First-principles data

LaAg2In [Fm-3m]
functional: r2SCAN meta-GGA
bulk modulus: 72 GPa

SrCaSeS [P4mm]
functional: vdW-DF-cx
formation energy: -2.17 eV per atom

CsFeWO$_5$ [C222$_1$]
functional: DFT (PBE)
largest atomic moment: 3.20 μB
magnetisation: 0.00 T
lead of parallel spins over the best other order: -543 meV per magnetic atom

LiNbCo$_2$ [Fm$\bar{3}$m]
functional: r2SCAN meta-GGA
magnetic moment: 0.00 μB per atom

Ta$_3$Co$_3$C [Fd$\bar{3}$m]
functional: r2SCAN meta-GGA
remark: the magnetic order is undecided
magnetic moment: 0.61 μB per atom

LiAs2F7 [Cm]
functional: r2SCAN+rVV10
density: 3.41 g/cm³
energy above competing phases: 57 meV/atom
cohesive energy: 3.82 eV/atom

indium arsenide [R3m]
functional: DFT (PBE)
volume: 24.4 Å³ per atom
experiment: InAs (F-43m): volume = 27.79 Å³/atom (diffraction)

RbF·2H$_2$O [I4mm]
functional: r2SCAN+rVV10
calculated least direct gap: 6.58 eV

YThPSe$_3$ [P2$_1$/m]
functional: r2SCAN+rVV10
formation energy: -1.81 eV per atom

magnesium phosphide [P$\bar{3}$m1]
functional: r2SCAN+rVV10
magnetic moment: 0.00 μB per atom

RbLiB$_2$O$_4$ [P2$_1$]
functional: r2SCAN meta-GGA
electronic permittivity by r2SCAN: 2.41

Li$_2$Pd$_2$PtS$_4$ [C2/m]
functional: r2SCAN+rVV10
density: 6.05 g/cm³
cohesive energy: 4.16 eV/atom

TaS2 [P63/mmc]
functional: DFT (PBE)
magnetic moment: 0.00 μB per atom

Sb2O3 [Fd-3m]
functional: r2SCAN+D3
formation energy: -1.42 eV per atom
experiment: formation enthalpy = -344.3 kcal/mol for Sb4O6 (senarmontite, 298 K)

Rb2PdI4 [I4/mmm]
functional: r2SCAN meta-GGA
volume: 46.5 Å³ per atom

europium(II) carbonate [R$\bar{3}$c]
functional: r2SCAN meta-GGA
volume: 14.3 Å³ per atom